Simulation summary

| Formula | Symmetry | Case | Functional | Volume [Å³/atom] | measured |
|---|---|---|---|---|---|
| monoclinic Ga2AlSb3 | No. 8 | - | PET-OMat-S+D3(BJ) (machine-learned potential) | 29 | - |
| gamma-glycine (C2H5NO2) | P31 | - | MACE-MPA-0+D3(BJ) (machine-learned potential) | 8 | volume = 7.80 Å³/atom (173 K, diffraction) |
| Ag3VS3Te | R3m | - | HSE06 | 29 | - |
| cubic CsSbN2 | No. 227 | - | PBEsol | 22 | - |
| tetragonal NbCo3 | No. 139 | - | PBEsol | 12 | - |
| orthorhombic AgC2N3 | No. 62 | ε_biax = +3% in the (001) plane | r²SCAN | 15 | unstrained AgC2N3 (Pnma): volume = 14.53 Å³/atom (diffraction) |
| Ni2Pd2Au3In2 | P-1 | P-1 order with 57% unlike pairs | PBEsol | 16 | - |
| monoclinic Ti2Nb2Cr6CoNi | No. 10 | - | r²SCAN | 13 | - |
| rhombohedral Hf5CN4 | No. 166 | - | r²SCAN | 12 | - |
| SiGe | Pnnm | - | HSE06 | 21 | - |
| orthorhombic Ni3Sn2Bi | No. 63 | - | r²SCAN | 18 | - |
| triclinic C4H20B4I2N2O6 | No. 2 | pressure: 3 GPa | MACE-MPA-0+D3(BJ) (machine-learned potential) | 9 | - |
| β-NiAs2 | - | ε_biax = +0.75% in the (001) plane | PBEsol | 16 | unstrained NiAs2 (Pnnm): volume = 16.29 Å³/atom (diffraction) |
| Mn5Si3 | P63/mcm | -1% biaxial strain in the (0001) plane | PET-MAD-S 1.6 (machine-learned potential) | 11 | unstrained Mn5Si3 (P63/mcm): volume = 12.38 Å³/atom (diffraction) |
| orthorhombic Nb3W2Mo3 | No. 71 | ε_biax = -1% in the (001) plane | r²SCAN | 16 | - |
| Cd2InBiO6 | R3 | - | HSE06 | 13 | - |